Formula	Symmetry	Case	Method	Remark	Net moment [μB/atom]	experimental value
vanadium(III) chloride	-	isolated sheet, +1.2% biaxial strain in its plane	DFT-PBE	-	0.50	-
nickel gallate	R3m	+2.25% uniaxial strain along [0001]	DFT-PBEsol	-	0.00	-
alpha-cobalt	P6₃/mmc	at 6 GPa	vdW-DF-cx	-	1.54	Co (P63/mmc) at ambient pressure: saturation moment per atom 1.7 μB (bulk)
Fe5 Ni3 Pt2	P4/mmm	+0.5% biaxial strain in the (001) plane	DFT-PBEsol	-	1.61	-
Cr4 Ni1 O14 Sr5	C2/m	-	DFT-r2SCAN	-	0.42	-
Ge1 Mn1 O3	R3̄	on the lattice of GeTiO3	LDA+U	-	0.60	-
In3 Mn1 O8 Sr2	P2₁	-	DFT-r2SCAN	-	0.29	-
PdNi2Sn2	Pmma	-	DFT-PBE	-	0.00	-
Cr1 Hf1 N3 Ti1	P3m1	-	r²SCAN+rVV10	-	0.00	-
Fe5 Sc1	P6/mmm	at 6 GPa	DFT-PBE	-	1.44	-
manganese	Im3̄m	-	WC	not the ground state	0.83	-
Cr2 N5 Ti3	C2/m	-0.8% biaxial strain in the (010) plane	DFT-PBE	-	0.40	-
Al4 Co2 Ir1 Ni1	P4/mmm	-	DFT (LDA)	-	0.03	-
FeSb	P63/mmc	spins alternating (0001) planes	WC	-	0.00	-
bismuth ferrite	R3m	-	vdW-DF-C09	-	0.64	BiFeO3 (perovskite): saturation moment per atom 0.01 μB (in a saturating field, 5 K, weak ferromagnetism of canted antiferromagnet, epitaxial film, SQUID magnetometry)
Al1 Au1 Nd1	P6₃/mmc	-	DFT-PBE	-	1.23	-
LaMnSbO6	P-31c	-	PBE+U	-	0.33	-
ordered ReSe₀.₅Te₁.₅	P3m1	-	DFT-r2SCAN	doubtful	0.30	-
Cu1 F4 Mn1	Cmmm	-	DFT-HSE06	-	0.67	-
D022 VPt3	I4/mmm	-	SCAN	-	0.25	saturation moment per atom 0.025 μB (4.2 K, high-field magnetization to 150 kOe)
Ni2 O1 S1	R3̄m	-	DFT-PBEsol	-	0.00	-
Cu3 Fe2 Ni5	P4/mmm	-	DFT-PBE	-	0.80	-
Ca4 Cr3 O12 Zr1	Cmmm	-	PBE+U	-	0.31	-
Mn2PtPd	Pmmm	-	revPBE	not the ground state	2.20	-